With PET-OMat-S (machine-learned potential), we obtain for orthorhombic gallium orthotantalate (GaTaO$_{4}$) [Cmmm] a V/N of 11.3 Å³/atom. With PET-MAD-S 1.6 (machine-learned potential), we obtain for rhombohedral KBe$_{2}$BO$_{3}$F$_{2}$ [R32] (-2.25% isotropic strain within the (10$\bar{1}$0) plane) a V/N of 11.2 Å³/atom. As measured, unstrained KBe2BO3F2 (R32) has a volume of 11.78 Å³/atom (diffraction). With GGA-PBEsol, we obtain for orthorhombic sodium tetrachlorozincate (Na$_{2}$ZnCl$_{4}$) [Cmmm] a V/N of 23.6 Å³/atom. Calculations on orthorhombic SrAu$_{2}$GaSn [Imm2] with r²SCAN yield a V/N of 23.1 Å³/atom. Calculations on trigonal FrRbAg$_{2}$Te$_{2}$ [P$\bar{3}$m1] (under 3 GPa) with AM05 yield a V/N of 32.5 Å³/atom. Calculations on rhombohedral InAl$_{4}$Sb$_{4}$As [R3m] with PET-OMat-S (machine-learned potential) yield a V/N of 30.0 Å³/atom. With GGA-PBEsol, we obtain for orthorhombic Y$_{2}$ZnSi [Amm2] a V/N of 22.2 Å³/atom. With PET-OMAD-S (machine-learned potential), we obtain for chalcostibite copper antimony disulphide [Pnma] a V/N of 20.0 Å³/atom. Experimentally, it has a volume of 20.69 Å³/atom (diffraction). Calculations on tetragonal CuAu$_{2}$InSb$_{2}$ [P$\bar{4}$m2] with PET-OMat-S (machine-learned potential) yield a V/N of 23.5 Å³/atom. Calculations on trigonal BaCaAu$_{2}$Ag$_{2}$ [P$\bar{3}$m1] with SevenNet-l3i5 (machine-learned potential) yield a V/N of 26.7 Å³/atom. With r²SCAN-L, we obtain for HfTi2Rh2NiAl3 [Amm2] a V/N of 15.3 Å³/atom. Calculations on ZnTiN2 [I-42d] with r²SCAN yield a V/N of 12.0 Å³/atom. With PET-OMAD-S (machine-learned potential), we obtain for rhombohedral ScInN$_{2}$ [R$\bar{3}$m] a V/N of 11.8 Å³/atom. Calculations on CdTiTeO6 [P312] with LDA yield a V/N of 11.8 Å³/atom. With GGA-PBEsol, we obtain for tetragonal TaPd$_{2}$Cu [I4/mmm] a V/N of 14.3 Å³/atom. Calculations on Pd3Zn [Pm-3m] (-0.75% biaxial strain in the (001) plane) with PET-OMAD-S (machine-learned potential) yield a V/N of 14.2 Å³/atom. Calculations on rhombohedral In$_{7}$AsSb$_{6}$ [R3m] with GGA-PBEsol yield a V/N of 33.7 Å³/atom. Calculations on orthorhombic TaTi$_{2}$W$_{2}$Mo [Amm2] with PET-OMAD-S (machine-learned potential) yield a V/N of 16.0 Å³/atom. Calculations on Mg2SnO4 [Pbam] with r²SCAN yield a V/N of 11.1 Å³/atom. Calculations on rhombohedral La$_{2}$Zr$_{3}$Zn$_{2}$ [R3m] with HISS yield a V/N of 25.2 Å³/atom. With rev-vdW-DF2+U, we obtain for rhombohedral CaSb$_{2}$TiO$_{6}$ [R3] a V/N of 14.7 Å³/atom. Calculations on rhombohedral NaScSe$_{2}$ [R$\bar{3}$m] with GGA-PBEsol yield a V/N of 22.5 Å³/atom. With LAK, we obtain for cubic elemental silicon (Si) [Ia$\bar{3}$] (+1% isotropic strain within the (111) plane) a V/N of 19.0 Å³/atom. When unstrained Si (Ia-3) is measured, the volume is 18.26 Å³/atom (diffraction). Calculations on tetragonal Pb$_{2}$SSe [I4$_{1}$/amd] with r²SCAN+rVV10 yield a V/N of 27.6 Å³/atom.